First-principles data

formula & symmetry & system & method & remark & result & lab value \\
\hline
2H-AsGa & - & (11$\bar{2}$0) in-plane biaxial strain of -1.5% & GFN1-xTB (tight binding) & - & lowest optical phonon at the zone centre (negative if imaginary) 43.03 cm⁻¹ & - \\
AuCu2VSe4 & P-42m & - & BLYP & - & formation energy -0.40 eV per atom & - \\
PtAu3 & Pmm2 & - & DFT (PBEsol) & - & density of states within about 0.2 eV of the Fermi level 0.432 states/eV per atom; mean Fermi velocity 7.433 10⁵ m/s; Drude plasma energy (mean over directions) 6.591 eV; resistivity times mean free path, ρλ (mean over directions) 9.439 10⁻¹⁶ Ω m² & - \\
tetragonal Mg$_4$NaSb$_3$ & P4/mmm, tetragonal & under 2 GPa & DFT (r2SCAN) & doubtful: two programs disagree under PBEsol & lowest optical phonon at the zone centre (negative if imaginary) -31.73 cm⁻¹ & - \\
monoclinic Br$_4$K$_2$Sn & C2/m, monoclinic & - & hybrid DFT (HSE06) & - & formation energy -1.45 eV per atom & - \\
monoclinic Ba$_2$Se$_3$Sr$_4$Te$_3$ & C2/m, monoclinic & - & DFT (PBEsol) & - & calculated band gap 1.56 eV & - \\
hexagonal BaIn$_5$ & P6/mmm, hexagonal & - & hybrid DFT (HSE06) & - & lowest optical phonon at the zone centre (negative if imaginary) 40.64 cm⁻¹ & - \\
Sr2InSbO6 & C2/m & - & evGW0@r2SCAN & - & calculated smallest direct gap 4.133 eV & Sr2InSbO6 (P21/c): optical gap 4.0 eV (roughly, leaving aside a weak absorption at lower energies, at room temperature, by diffuse reflectance, on a powder) \\
rhombohedral C$_2$MoTa & R3m, rhombohedral & - & DFT (PBEsol) & - & density 11.73 g/cm³; mean distance to the nearest neighbour 2.179 Å; lattice constant a 3.025 Å; lattice constant c 16.12 Å; mean distance from the Mo site to its 6 nearest neighbours 2.192 Å & - \\
monoclinic As$_4$Ge$_2$K$_3$Rb & Cm, monoclinic & - & MACE-MPA-0+D3(BJ) (machine-learned potential) & - & volume 30.5 Å³ per atom & - \\
triclinic Br$_3$Na & P$\bar{1}$, triclinic & - & hybrid DFT (HSE06) & - & volume 36.0 Å³ per atom & - \\
monoclinic BiNbO$_4$ & P2/c, monoclinic & - & DFT (r2SCAN) & - & calculated band gap 2.55 eV & BiNbO4 (phase not stated): band gap 3.5 eV \\